First-principles data

monoclinic FeZrI4Br2 (#12) | r2SCAN+U | volume 44 Å³ per atom
hexagonal HfFe3B2 (#191), spin-restricted | r2SCAN meta-GGA | volume 10 Å³ per atom
Fe4SiO5(PO4)F (P2/m) | r2SCAN+U | volume 12 Å³ per atom
cubic ZnPt(CN)6 (#225) | r2SCAN meta-GGA | volume 21 Å³ per atom
anti-ThCr2Si2-type Gd2BiO2 | r2SCAN meta-GGA | volume 21 Å³ per atom
orthorhombic Re2Ir (#62) | r2SCAN meta-GGA | volume 14 Å³ per atom
cubic ordered Cs0.875Na0.125Si (#205) | r2SCAN meta-GGA | volume 39 Å³ per atom
VTcCl6 (P31m) | r2SCAN+U | volume 26 Å³ per atom
Na2NiIO6 (P21/c) | r2SCAN+U | volume 11 Å³ per atom
tetragonal MgMnSi (#129) | r2SCAN meta-GGA | volume 17 Å³ per atom
rhombohedral LiHfZrN3 (#166) | r2SCAN meta-GGA | volume 11 Å³ per atom
orthorhombic Sc2Se3 (scandium(III) selenide) (#70) | r2SCAN+rVV10 | volume 24 Å³ per atom
KYb(CO3)2 (C2/c) | r2SCAN meta-GGA | volume 13 Å³ per atom
monoclinic Gd3Ni2 (#12) | DFT (PBE) | volume 23 Å³ per atom; vs experimental value: volume = 23.18 Å³/atom (293 K, diffraction)
monoclinic Cd2B2O5 (cadmium pyroborate) (#7) | r2SCANh | volume 11 Å³ per atom; vs experimental value: Cd2B2O5 (P1): volume = 11.68 Å³/atom (diffraction)
tetragonal GdYbAl6 (#107) | r2SCAN meta-GGA | volume 19 Å³ per atom
hexagonal Nb3AlC2 (#194) | r2SCAN meta-GGA | volume 13 Å³ per atom
tetragonal CrMnFe4As2 (#129) | r2SCAN meta-GGA | volume 14 Å³ per atom
monoclinic KScSnS4 (#11) | DFT (PBE) | volume 27 Å³ per atom
orthorhombic Na2Mg3Pb2 (#72) | r2SCAN meta-GGA | volume 26 Å³ per atom
triclinic Be2(BH4)F3 (#2) | r2SCAN+rVV10 | volume 10 Å³ per atom
cubic MgCrO4 (magnesium chromate) (#216) | DFT (PBE) | volume 24 Å³ per atom; vs experimental value: MgCrO4 (Cmcm): volume = 11.78 Å³/atom (diffraction)
cubic Ir3Sn7 (#229) | DFT (PBE) | volume 22 Å³ per atom; vs experimental value: volume = 20.45 Å³/atom (diffraction)
cubic MgCdC (#216) | r2SCAN meta-GGA | volume 15 Å³ per atom
orthorhombic LaIrZn2 (#63) | r2SCAN meta-GGA | volume 20 Å³ per atom
LuHSe (P63/mmc) | HSEsol | volume 15 Å³ per atom
monoclinic RbXeF5 (#8) | r2SCAN meta-GGA | volume 19 Å³ per atom
orthorhombic TaCoIr4 (#38) | DFT (PBE) | volume 14 Å³ per atom
triclinic Cs3NiO2(CO3) (#2) | r2SCAN+U | volume 22 Å³ per atom
tetragonal Rb2RuSF4 (#123) | HSE06+D3 | volume 23 Å³ per atom
tetragonal Ba2TaMoO6 (#123) | HSE06 hybrid DFT | volume 14 Å³ per atom
tetragonal Sr2NiWO6 (strontium nickel tungstate) (#87) | r2SCAN+U | volume 12 Å³ per atom; vs experimental value: volume = 12.22 Å³/atom (diffraction)